Calculated properties

[LDA] PbMoF₆ (space group Fm3̄m): volume = 20.5 Å³ per atom
[PET-OMat-S (machine-learned potential)] SmZn2Ge2 (space group I4/mmm) (remark: doubtful: it relaxed to a cell whose proportions differ from the given one's by over 8%): lowest optical phonon at the zone centre (negative if imaginary) = 65.50 cm⁻¹
[PBEsol] Hf2ZrTiO8 (space group P-42m): theoretical band gap = 3.39 eV
[PBEsol] Y₈Te₃ (space group R3̄m), at 4 GPa: volume = 28.3 Å³ per atom
[PBEsol] AuCuNiSn (space group Ama2): volume = 14.8 Å³ per atom
[PET-OMat-S (machine-learned potential)] CaCuSb2 (space group P4/nmm): volume = 24.0 Å³ per atom
[optB88-vdW] high-temperature La₂WO₆, biaxially strained by -2.25% in the (001) plane: volume = 14.9 Å³ per atom [observed: unstrained La2WO6 (Pmn21): volume 15.04 Å³/atom (298 K, diffraction)]
[CAM-B3LYP] Cs₂Sr₂STe₂ (space group C2/m): theoretical smallest direct gap = 5.912 eV
[PBEsol] Y₃Sc₂Al₂N₇ (space group I4/mmm): energy of formation = -1.57 eV per atom
[MACE-MPA-0 (machine-learned potential)] YCu (space group Cmcm): bulk modulus = 61 GPa [observed: YCu (Pm-3m): bulk modulus 70.1 GPa (single crystal, from measured single-crystal elastic constants)]
[PBEsol] Pt₃Au₇ (space group Amm2): density of states within about 0.2 eV of the Fermi level = 0.489 states/eV per atom
[MACE-MPA-0+D3(BJ) (machine-learned potential)] Cd₄Zn₄Se₇Te (space group P3m1): energy of formation = -0.56 eV per atom
[HSE12s] γ-MnS (space group P63mc), spins up-up-down-down: largest spin moment on one atom = 4.548 μB [observed: MnS (wurtzite, P63mc): ordered moment 5 μB (for Mn)]
[MS-PBEl] YNi₄Ga₂Al (space group R3̄m): density of states within about 0.2 eV of the Fermi level = 0.450 states/eV per atom
[r²SCAN] Nb8Mn (space group I4/mmm): density = 8.583 g/cm³, mean distance to the nearest neighbour = 2.757 Å, lattice constant a = 9.765 Å, lattice constant c = 3.239 Å, mean distance from the Mn site to its 8 nearest neighbours = 2.722 Å
[PET-OMAD-S (machine-learned potential)] Cs₂CuBrCl₆ (space group I4/mmm), applied [001]–[100] shear of +3%: energy relative to the unstrained cell = 0.261 meV/atom, shear stress = 0.089 GPa
[Stillinger-Weber (force field)] Cd3HgTe4 (space group Amm2): volume = 33.9 Å³ per atom
[PBEsol] PbSn₂Se₃ (space group Immm), biaxially strained by +2.25% in the (001) plane: volume = 27.8 Å³ per atom
[MEAM (force field)] Mn2Fe9Co (space group P-6m2) (remark: without LO-TO splitting): top optical phonon = 292 cm⁻¹
[PBEsol] ReW₃O₁₂ (space group Im3̄m): lowest optical phonon at the zone centre (negative if imaginary) = -61.01 cm⁻¹
[r²SCAN] Pd4Cd3Al (space group I4/mmm): density = 10.07 g/cm³, mean distance to the nearest neighbour = 2.742 Å, lattice constant a = 4.292 Å, lattice constant c = 14.14 Å, mean distance from the Cd site to its 14 nearest neighbours = 2.976 Å
[r²SCAN] BaHfP₂ (space group P4/nmm): volume = 28.2 Å³ per atom
[HISS] Co₂NiPtAl₄ (space group Pmm2) (remark: doubtful): volume = 12.5 Å³ per atom
[PET-OMat-S+D3(BJ) (machine-learned potential)] y-Y₂Si₂O₇, biaxially strained by -2% in the (001) plane: volume = 12.6 Å³ per atom [observed: unstrained Y2Si2O7 (P21/m): volume 12.79 Å³/atom (diffraction)]